HSE06 run on Rb2SrF2I2 (I4/mmm), lattice parameters set to Rb2CaF2I2 values finished: calculated smallest direct gap = 5.229 eV
TPSSh run on Ge2SnS2Te (P-3m1) (remark: doubtful: the gap is so narrow that the bands may be crossed or inverted) finished: calculated smallest direct gap = 0.127 eV
r2SCAN+rVV10 run on manganese tetraboride (MnB4) (Pnnm) finished: magnetic moment = 0.13 μB/atom
PBEsol run on Pd2PTe3 (P-3m1), lattice parameters set to Pd2AsTe3 values finished: K0 = 54 GPa
HSE06+D3 run on krypton (Kr) (R-3m), 8 GPa finished: calculated band-gap energy = 9.31 eV [lab value: Kr (Fm-3m) at ambient pressure: optical gap = 10.17 eV (n=1 exciton in vacuum-ultraviolet absorption)]
r2SCAN run on Sc3IrZn2 (I4/mmm), (001) biaxial strain, ε = +2% finished: lattice strain perpendicular to the (001) planes = -1.865 %
PBEsol run on Hf3ZrO8 (I-42m), -2% biaxial strain in the (001) plane finished: harmonic average of the effective mass of holes over crystal directions = 1.206 m_0, strain energy Es = 16.68 meV atom⁻¹, average in-plane stress (tensile positive) = -12.46 GPa
r2SCAN run on Co3Ga (Immm) finished: average volume per atom = 11.5 Å3/atom
r2SCAN run on Al6N3As2P (Cm) finished: average volume per atom = 15.3 Å3/atom
GFN1-xTB (tight binding) run on In6P4AsSb (P3m1), -2% biaxial strain in the (0001) plane finished: average volume per atom = 27.2 Å3/atom
rVV10 run on C18H14O2Se2 (P-1), under biaxial strain of +1.5% in the (010) plane, other dimensions fixed (remark: doubtful) finished: harmonic average of the effective mass of holes over crystal directions = 1.593 m_0
MACE-MPA-0 (machine-learned potential) run on ordered Cd0.2Hg0.6Mg0.2Se (C2221) finished: modulus of rigidity (Hill average) = 13.51 GPa, polycrystalline Young's modulus (Hill) = 36.32 GPa, maximum zone-centre phonon frequency ω_max of the modelled cell = 256.2 cm^-1, total-energy difference E − E(ordered Imm2) = 1.486 meV atom⁻¹, ν_VRH = 0.344, aggregate compressional wave velocity VP = 3.018 km s⁻¹
PBEsol run on VTaMnGe (F-43m) finished: DOS within ~0.2 eV of EF = 1.244 states/eV per atom, ⟨vF⟩ = 2.471 10⁵ m/s
LDA (VWN) run on Nb6AlSn (Pm-3) finished: DOS within ~0.2 eV of EF = 1.440 states/eV per atom
HSE12s run on Co4RhNiAl6 (Imm2), under uniaxial strain of -0.5% in the [001] direction finished: DOS within ~0.4 eV of EF = 0.289 states/eV per atom, DOS spin polarization near EF = -21.70 %, highest spin moment of any atom = 1.626 μ_B
PBEsol run on ScAgLiAl (F-43m) finished: min. optical phonon freq. at Γ (imag. as negative) = 183.0 cm^-1